Task: estimate the PBEsol result for Ag$_4$Sn$_2$S$_2$Te$_3$Se (P1, #1).
Answer: shear modulus (Hill average) 13.02 GPa, Young's modulus (Hill average) 35.88 GPa, highest zone-centre vibration of the computed cell 276.4 cm⁻¹, energy of mixing from Ag2SnSSe2 and Ag2SnSTe2 in the Cmc21 structure 2.393 meV/atom, Poisson's ratio (Hill average) 0.378 and longitudinal speed of sound in a polycrystal 3.361 km/s

Task: estimate the r²SCAN result for CaPtGaAl$_2$ (I4mm, #107).
Answer: volume 19.2 Å³/atom

Q: What does LDA give for anti-CdI2-type Ti$_2$O (uniaxial ε_[1$\bar{1}$00] = +2%, ε$_⊥$ = 0) (remark: without LO-TO splitting)?
A: The highest zone-center phonon frequency is 516 cm-1.

Task: estimate the PBEsol result for MgGeP$_2$O$_8$ (C2/m, #12) (-1% [001] uniaxial strain).
Answer: volume 10.5 Å³/atom

Task: estimate the r²SCAN result for fluorite CaF$_2$.
Answer: lowest optical phonon at the zone centre (negative if imaginary) 262.3 cm⁻¹, mean lattice thermal conductivity at 300 K 10.98 W/(m K) and mean lattice thermal conductivity at 300 K with a single isotope of each element 11.04 W/(m K)
Experimentally, it has a thermal conductivity of 9.71 W/(m K) (fluorite).

Task: estimate the MS-PBEl result for Ti$_2$RhAl$_3$ (P3m1, #156).
Answer: formation energy -0.35 eV/atom

Task: estimate the LDA result for WCuNi$_2$ (I$\bar{4}$m2, #119) (constrained to the WPtNi$_2$ lattice).
Answer: density of states within about 0.2 eV of the Fermi level 0.985 states/eV per atom, mean Fermi velocity 2.139 10⁵ m/s and largest spin moment on one atom 0.000 μB

Q: What does PBEsol+U give for Cu2NiSiO4 (P2/m)?
A: The net magnetic moment is 0.25 μB/atom.

Task: estimate the GW (G₀W₀@HSE06) result for Zn2CdHgS3Se (Pm) (+2.4% biaxial strain in the (001) plane, other dimensions held).
Answer: calculated smallest direct gap 1.710 eV

Task: estimate the r²SCAN result for Sc$_2$PN (P4/mmm, #123) (under 4.5 GPa) (remark: without LO-TO splitting).
Answer: highest zone-center phonon frequency 470 cm-1

Q: What does r2SCAN+SOC give for HfV$_5$Sn$_2$ (P$\bar{4}$m2, #115)?
A: The density of states within about 0.2 eV of the Fermi level is 1.167 states/eV per atom.

Task: estimate the B3LYP+SOC result for ordered PbS$_{0.5}$Se$_{0.5}$ (I$\bar{4}$2d, #122) (remark: doubtful: the step to a band edge, which was taken from another method's bands, may not hold here).
Answer: calculated band gap 1.35 eV
In experiments on PbS0.5Se0.5 (alloy, Fm-3m), the band gap is 0.33 eV (300 K).

Task: estimate the mBEEF result for Fr$_2$KIBr$_2$ (C2/m, #12) (remark: doubtful: it includes the strain energy of another functional's geometry).
Answer: energy of mixing from Fr2KI3 and Fr2KBr3 in the P-3m1 structure 6.083 meV/atom

Q: What does LDA give for NbCo$_2$Zn (Fm$\bar{3}$m, #225) (biaxially strained by +2.4% in the (001) plane)?
A: The net magnetic moment is 0.00 μB/atom.

Task: estimate the r2SCAN+D3(BJ) result for ZrPt$_2$S$_3$Se$_3$ (P3m1, #156).
Answer: volume 21.0 Å³/atom

Q: What does PET-OMat-S (machine-learned potential) give for Cs$_2$Au$_2$Se$_3$S (Amm2, #38)?
A: The bulk modulus is 18 GPa.